Crystal	Symmetry	System	Theory	Remark	Result	observed
Mn6AlGe	P4/mmm	-	PBEsol	not the ground state	mean density of states in a window of roughly ±0.2 eV centred on EF 1.244 states/eV per atom; degree of spin polarisation around EF 36.94 %; max. atomic spin moment ms 1.748 μ_B	-
ordered Cd0.5Zn0.5S	P-4m2	-	PBEsol	-	relative energy vs. the R3m polymorph -15.20 meV atom⁻¹	-
Ga2B3N3P2	Cm	external pressure of 5 GPa	PBEsol	-	calculated min. direct gap 1.867 eV	-
W6AlSiC4	P-6m2	uniaxial strain ∥ [1-100]: -1%	PBEsol	-	calculated energy gap 0.0 eV	-
RuPt2NiSi4	Pm	-	r²SCAN	-	net magnetization 0.0 μB per atom	-
Fe2GeSi	P-6m2	-	MACE-MPA-0 (machine-learned potential)	without LO-TO splitting	maximum zone-center phonon frequency (no LO-TO splitting) 370 cm⁻¹	-
GeSi3	P-4m2	-	PBEsol	without LO-TO splitting	maximum zone-center phonon frequency (no LO-TO splitting) 486 cm⁻¹	Si0.75Ge0.25 (diamond-type random alloy, Fd-3m): highest zone-centre phonon = 502 cm⁻¹ (film, 300 K, Raman scattering)
mercury monobromide	I4/mmm	-	LDA	-	volume per atom 28 Å³/atom	volume = 30.00 Å³/atom (diffraction)
ScAl3O6	R-3	-	SevenNet-0 (machine-learned potential)	-	heat of formation -3.1 eV per atom	-
ordered CaS0.5Se0.5	P-6m2	-	PBEsol	-	lowest ω_opt(Γ) (< 0 if imaginary) 100.4 cm⁻¹	-
TiSnSSe3	-	sheet, uniaxially strained by +2% along a shortest lattice vector, transverse dimensions unchanged	PET-OMAD-S (machine-learned potential)	-	ΔE vs. the undeformed cell 2.743 meV atom⁻¹; uniaxial stress (tension positive) 1.123 N/m	-
caesium iodide	Pm-3m	fixed TlI cell	LDA	-	bulk modulus 51 GPa	unstrained CsI (CsCl structure, Pm-3m): bulk modulus = 12.8 GPa (298 K, adiabatic)
rocksalt lithium bromide	-	external pressure of 10 GPa	PBEsol	-	volume per atom 16 Å³/atom	LiBr (Fm-3m) at ambient pressure: volume = 20.81 Å³/atom (diffraction)
Sn4GeSi7	Cm	uniaxial strain ∥ [010]: +2%	PBEsol	-	mean density of states in a window of roughly ±0.4 eV centred on EF 0.141 states/eV per atom; ΔE vs. the undeformed cell 2.030 meV atom⁻¹; applied uniaxial stress (σ > 0 for tension) 1.497 GPa	-
Pb3SnTi2O9	Cmmm	-	LAK	-	calculated energy gap 2.9 eV	-
SnTiTe4	P-3m1	external pressure of 3 GPa	LDA (VWN)	-	calculated energy gap 0.0 eV	-